DFT results

Compound  Symmetry  System  Method  Remark  Calculated band gap [eV]  expt.
SSe3Sn3  P2_1/m, no. 11  -  HISS  doubtful: the gap is so narrow that the bands may be crossed or inverted  0.14  -
AgCoH6K2  P-3m1, no. 164  (11-20)-oriented surface, 8.4 Å thin film  HSE06  -  3.00  -
Al2CoHf  Cmcm, no. 63  (001)-oriented surface, 16.5 Å thin film  HISS  -  0.00  -
Nb8W  I4/mmm  -  r2SCAN  -  0.00  -
Co2LaRu  R3m, no. 160  (11-20)-oriented surface, 6.2 Å thin film  PBEsol  -  0.00  -
Br2Li5N  Immm, no. 71  -  optB88-vdW  -  2.29  -
Ru2PtNiAl4  P4/mmm  -  rev-vdW-DF2  -  0.00  -
RuTi4  R-3m, no. 166  (10-10)-oriented surface, 5.1 Å thin film  PBEsol  -  0.00  -
Cu3Ti-type Cu3Sn  -  (001)-oriented surface, 14.3 Å thin film  vdW-DF2  -  0.00  bulk Cu3Sn (phase not stated): band gap = 0 eV (a metal, no gap)
BaGePRh2  -  (100) thin film, approximately 8 Å thick  HSE06  -  0.00  -
Mg3Si2  P4_32_12, no. 96  (100)-oriented surface, 5.2 Å thin film  LDA  -  0.00  -
TiV5  Cmmm, no. 65  (100)-oriented surface, 4.3 Å thin film  HSEsol  -  0.00  -
rutile tin dioxide  P4_2/mnm, no. 136  (101)-oriented surface, 10.7 Å thin film  HSE06  -  2.31  bulk SnO2 (P42/mnm): band gap = 3.6 eV (300 K, optical)
AcLaS4  Cm, no. 8  (010)-oriented surface, 10.3 Å thin film  HISS+SOC  -  3.40  -
Au3Hf2  P4/nmm, no. 129  -  r2SCAN+SOC  -  0.00  -
CaLa2N4Th  I4/mmm, no. 139  (100)-oriented surface, 5.1 Å thin film  PBEsol  -  1.09  -
Ag9Cu  P4/m, no. 83  (110)-oriented surface, 9.0 Å thin film  HISS  -  0.00  -
Tl4CdHgSe4  P2/m  -  r2SCAN  -  0.76  -
Ti5RhSb2  I4/mcm  (101) surface, 6.9 Å film  HSE06  -  0.00  -
HfSeTi2  -  (110) thin film, ~10 Å thick, indexed on the ordered crystal's axes, outermost Ti replaced by Mo  HISS  -  0.00  -
In2MgRh  Cmcm, no. 63  -  r2SCAN  -  0.00  -
AgCuLa2  P4/mmm, no. 123  (110)-oriented surface, 10.5 Å thin film  HISS  -  0.00  -
CaCuAs  P-62m  -  PBEsol  -  0.00  -
BiLiSn3Te5  -  (11-20) thin film, ~9 Å thick, indexed on the ordered crystal's axes, outermost Sn replaced by Pb  PBEsol  -  0.49  -
W2ReS3Se3  Cm  sheet, 2 layers  rVV10  -  0.00  -
N2SrTi  -  (100) thin film, approximately 10 Å thick  PBEsol  -  1.23  -
Ag3Al  P-6m2  (11-20) surface, 5.8 Å film  HISS  -  0.00  -
NbCoGe  P63mc  (11-20) surface, 6.0 Å film  LDA  -  0.00  -
F6LaNaRb2  I4/m, no. 87  (100)-oriented surface, 9.5 Å thin film  r2SCAN  -  5.35  -
La2FeGaC  P4/mmm  -  HSE06  -  0.00  -
InSSeZr  R3m, no. 160  -  HSE06  -  0.00  -
CoFe3Mn  Imm2, no. 44  -  HSEsol  -  0.00  -